Computed values

- In2GaBP4 (I-42m, tetragonal): MS1 average volume per atom 20.4 Å3/atom
- SnPt3S4Se4 (P3m1, trigonal), under an applied pressure of 0.5 GPa: r2SCAN+D3(BJ) average volume per atom 20.7 Å3/atom
- CH3Cl (P21/c, monoclinic): rev-vdW-DF2 average volume per atom 12.7 Å3/atom
- ordered Ga0.5Al0.5P0.5As0.5 (Pmm2, orthorhombic): DFT-r2SCAN average volume per atom 21.6 Å3/atom
- ordered Sc0.5Ga0.5N (P3m1, trigonal): DFT-PBEsol average volume per atom 12.8 Å3/atom
- Fe8GaC4 (I4/m): DFT-PBEsol average volume per atom 9.4 Å3/atom
- Fe11Si (Cmmm), spins ferromagnetic: DFT-PBEsol average volume per atom 10.8 Å3/atom
- CuAgCdGeSe2Te2 (P1), +1% uniaxial strain along [010]: DFT-PBEsol average volume per atom 26.8 Å3/atom
- L10 VPt: DFT-PBEsol average volume per atom 13.8 Å3/atom [experiment: volume 14.08 Å³/atom (diffraction)]
- ordered Ta0.5Nb1.5PtSi2 (Cm, monoclinic): DFT-HSE06 average volume per atom 15.1 Å3/atom
- WRh2Ga (I4/mmm): DFT-PBEsol average volume per atom 14.1 Å3/atom
- HfZrRuCo (F-43m): r2SCAN+rVV10 average volume per atom 16.6 Å3/atom
- C16H11ClO (P1, triclinic), (001)-plane biaxial strain: -0.5%: r2SCAN+D3(BJ) average volume per atom 9.9 Å3/atom [experiment: unstrained C16H11ClO (P1): volume 10.22 Å³/atom (100 K, diffraction)]
- LaO2 (C2/m, monoclinic): MACE-MPA-0 (machine-learned potential) average volume per atom 15.6 Å3/atom
- beta-titanium: DFT (LDA) average volume per atom 15.9 Å3/atom [experiment: volume 17.68 Å³/atom (298 K, diffraction)]
- Bi2RuAlO6 (R-3m): DFT-PBEsol average volume per atom 11.8 Å3/atom
- Ni3Mg (I4/mmm, tetragonal): MACE-MPA-0 (machine-learned potential) average volume per atom 12.2 Å3/atom
- Ca3Ni8Sn (R3m), at 5 GPa: PET-OMat-S (machine-learned potential) average volume per atom 14.3 Å3/atom
- silver(I) tricyanomethanide (AgC4N3) (Ima2, orthorhombic): rev-vdW-DF2 average volume per atom 15.3 Å3/atom
- ordered Cd0.6Zn0.4Se0.6Te0.4 (Cm, monoclinic), -0.75% axial strain in the [100] direction: DFT-PBEsol average volume per atom 27.7 Å3/atom
- Sr3In3Ge2TaO14 (P321, trigonal): DFT-HSE06 average volume per atom 14.9 Å3/atom
- DyCu2Si2 (I4/mmm, tetragonal), -1% axial strain in the [001] direction: DFT-PBEsol average volume per atom 15.2 Å3/atom
- HfIrSn (Pnma, orthorhombic): PET-OMat-S (machine-learned potential) average volume per atom 19.8 Å3/atom
- Y3NiZn2Al3 (P-62m), +2% uniaxial strain along [0001]: MACE-MPA-0 (machine-learned potential) average volume per atom 20.0 Å3/atom
- Cs4KCuO2Se (P4/mmm, tetragonal): DFT-r2SCAN average volume per atom 34.6 Å3/atom
- MnFe3Pd3Ni (Pmm2, orthorhombic), under an applied pressure of 4 GPa: DFT-PBEsol average volume per atom 12.6 Å3/atom
- D022 VPt3 (I4/mmm), -1% uniaxial strain along [001]: SevenNet-0 (machine-learned potential) average volume per atom 15.0 Å3/atom [experiment: unstrained VPt3 (I4/mmm): volume 14.58 Å³/atom (diffraction)]
- CaPdBN (P4/nmm, tetragonal), (110)-plane biaxial strain: +3%: DFT-HSE06 average volume per atom 14.2 Å3/atom
- ZrSiC2 (P3m1, trigonal), (0001)-plane biaxial strain: +1.5%: MACE-MPA-0 (machine-learned potential) average volume per atom 13.7 Å3/atom
- ordered In0.1Ga0.1Al0.8As0.4P0.6 (Pm, monoclinic), (001)-plane biaxial strain: +1.5%: PET-OMAD-S (machine-learned potential) average volume per atom 22.3 Å3/atom
- Ni6CuAgIn4 (I4/mmm, tetragonal): DFT-r2SCAN average volume per atom 14.2 Å3/atom
- WPd2NiGe2 (P-4m2, tetragonal), under an applied pressure of 12 GPa: DFT-r2SCAN average volume per atom 14.1 Å3/atom